Computed values

[r2SCAN+U+rVV10] NiAc₂O₄ in I4/mmm: theoretical minimum direct band gap = 2.50 eV
[DFT-HSE06] lutetium tellurate in P3̄1c: theoretical minimum direct band gap = 5.04 eV, ρ = 8.08 g/cm3, formation energy with respect to competing phases = 96 meV per atom
[DFT-r2SCAN] Ba2ZnIrO6 in Fm-3m: theoretical minimum direct band gap = 0.79 eV
[DFT-HSE06] Tl4V2O7 in P-3m1: theoretical minimum direct band gap = 3.30 eV
[PBE0] Ba₃Mg₂C₆O₁₆ in P1̄: theoretical minimum direct band gap = 5.76 eV, ρ = 3.81 g/cm3, formation energy with respect to competing phases = 43 meV per atom
[DFT-HSE06] K2MgCdF6 in P4/mmm: theoretical minimum direct band gap = 7.23 eV
[DFT-HSE06] sodium strontium orthoborate in P2₁/c: theoretical minimum direct band gap = 5.69 eV
[DFT-HSE06] Hg2B2O5 in P21/m: theoretical minimum direct band gap = 3.56 eV
[DFT-r2SCAN] BFO in P2/c: theoretical minimum direct band gap = 1.98 eV
[r2SCAN+rVV10] Sr₂O₃H₃F in P2₁: theoretical minimum direct band gap = 5.37 eV
[DFT-HSE06] Li2TiGeO5 in P4/nmm: theoretical minimum direct band gap = 5.84 eV
[DFT-HSE06] cobalt(II) chloride in P2₁/c: theoretical minimum direct band gap = 3.80 eV; vs measured: CoCl2 (R-3m): optical gap 3.35 eV (single crystal, charge-transfer absorption edge)
[r2SCANh] LaPb₂Cl₂F₅ in Imm2: theoretical minimum direct band gap = 5.23 eV, ρ = 6.91 g/cm3
[HSEsol] Na2TlTaTe4 in I-42m: theoretical minimum direct band gap = 1.41 eV, ρ = 6.08 g/cm3
[r2SCAN+rVV10] PbTl₂F₆ in Fm3̄m: theoretical minimum direct band gap = 3.51 eV
[DFT-HSE06] BeGeN2 in Pna21: theoretical minimum direct band gap = 5.10 eV, ρ = 4.99 g/cm3; vs measured: BeGeN2 (Pmc21): band gap 4.9 eV (powder, diffuse reflectance)
[DFT-HSE06] LiCsS in Cmce: theoretical minimum direct band gap = 3.86 eV
[DFT-HSE06] niobium tetraiodide in Cmc2₁: theoretical minimum direct band gap = 1.03 eV
[HSE06+D3] AlFrHBr₃ in P2₁/c: theoretical minimum direct band gap = 6.20 eV, theoretical band gap including spin-orbit coupling = 5.95 eV, formation energy with respect to competing phases = 12 meV per atom
[r2SCAN0] SiO2 in I-42d: theoretical minimum direct band gap = 8.84 eV, ρ = 2.23 g/cm3, formation energy with respect to competing phases = -393 meV per atom; vs measured: SiO2 (P42/mnm): optical gap 8.75 eV (single crystal, 290 K, optical absorption threshold); SiO2 (hexagonal quartz-like): density 2.65 g/cm³
[DFT-r2SCAN] beryllium selenate in I4̄: theoretical minimum direct band gap = 5.52 eV
[DFT-HSE06] Sr2AgSb in Fm-3m: theoretical minimum direct band gap = 0.39 eV
[r2SCAN+U] CeVO4 in I41/amd: theoretical minimum direct band gap = 0.69 eV; vs measured: band gap 1.8 eV (powder, diffuse reflectance)
[DFT-HSE06] BiLaF₆ in Pm: theoretical minimum direct band gap = 6.62 eV, ρ = 6.73 g/cm3, formation energy with respect to competing phases = 21 meV per atom